Simulation summary

We ran hybrid DFT (HSE06) on Lu₂O₂(SO₄) (space group C2/c) and found that its calculated electronic band gap is 7.27 eV.

When SrFe₂Ge₂ (space group I4/mmm) is calculated with DFT-PBE, the average volume per atom is 18.6 Å³ per atom.

We ran DFT (r2SCAN) on NaC4N3 (space group P-1) and found that its average volume per atom is 15.5 Å³ per atom.

We ran DFT-PBE on LaPt₂Si₂ (space group P4/nmm) (without spin polarization) and found that its formation energy is -1.12 eV atom⁻¹.

We ran DFT (r2SCAN) on Li7TlBi2Te (space group I4mm) and found that its theoretical density is 5.50 g/cc, its energy relative to the most stable decomposition products is 41 meV atom⁻¹ and its cohesive energy per atom is 2.49 eV atom⁻¹.

We ran DFT (r2SCAN) on Fe5Be2P (space group Fmmm) and found that its theoretical density is 6.53 g/cc, its energy relative to the most stable decomposition products is 45 meV atom⁻¹, its cohesive energy per atom is 4.46 eV atom⁻¹ and its total DOS at the Fermi energy is 0.42 per eV per atom.

We ran r²SCAN+rVV10 on Hg₆I₅Cl (space group P3m1) and found that its average volume per atom is 35.4 Å³ per atom.

When LiGaH₄ (space group C222₁) is calculated with hybrid DFT (HSE06), the calculated lowest direct bandgap is 6.61 eV.

We ran DFT-PBEsol on TiCoB (space group P-62m) and found that its average volume per atom is 10.0 Å³ per atom.

We ran r²SCAN+U on Ag₂MnPdF₆ (space group P2₁/c) and found that its net spin moment is 0.30 μB/atom.

When Gd₂CuO₄ (space group Cmce) is calculated with DFT (r2SCAN), the largest atomic magnetic moment is 6.84 μ_B, the μ_0M_s is 0.00 T and the ferromagnetic stabilization energy relative to the lowest competing magnetic order is -35 meV per magnetic atom.

When Cs₂CoO₃ (space group C2/m) is calculated with hybrid DFT (HSE06), the calculated lowest direct bandgap is 2.93 eV and the theoretical density is 4.60 g/cc.

When CaF₂·3H₂O (space group P1) is calculated with r²SCAN+D3, the net spin moment is 0.00 μB/atom.

When FeOsSi₂ (space group P4/mmm) is calculated with DFT (r2SCAN), the average volume per atom is 11.6 Å³ per atom.

When CaPd₃O₄ (space group Pm-3n) is calculated with DFT (r2SCAN), the average volume per atom is 11.9 Å³ per atom. When it is measured, the volume is 11.86 Å³/atom (diffraction).

We ran r²SCAN+U on LiFeCl₃ (space group Amm2) and found that its theoretical density is 2.71 g/cc and its energy relative to the most stable decomposition products is 25 meV atom⁻¹.

When Ca₄NiO₅ (space group R-3m) is calculated with DFT (r2SCAN), the formation energy is -2.77 eV atom⁻¹.

We ran r²SCAN+rVV10 on BaAl₂Te₄ (space group Cccm) and found that its calculated electronic band gap is 1.96 eV.

When Co₅Al₃O₁₂ (space group Pc) is calculated with DFT (r2SCAN), the calculated electronic band gap is 1.39 eV.

We ran DFT (r2SCAN) on L12 HfPt₃ and found that its formation energy is -1.15 eV atom⁻¹. Experiment gives HfPt3 (P63/mmc) a formation enthalpy of -513 kJ/mol, or -1.33 eV/atom (298 K).

We ran DFT-PBE on EuSiO3 (space group Pm-3m) and found that its shear modulus of elasticity is 123 GPa and its Young's modulus is 299 GPa.

We ran DFT (r2SCAN) on CaNiSn3 (space group I4mm) and found that its average volume per atom is 23.7 Å³ per atom.

When Er₂ZrS₅ (space group Pnma) is calculated with DFT (r2SCAN) (remark: 4f moments left out), the net spin moment is 0.00 μB/atom.

We ran hybrid DFT (HSE06) on CoO(OH) (space group R3m) and found that its calculated electronic band gap is 4.09 eV.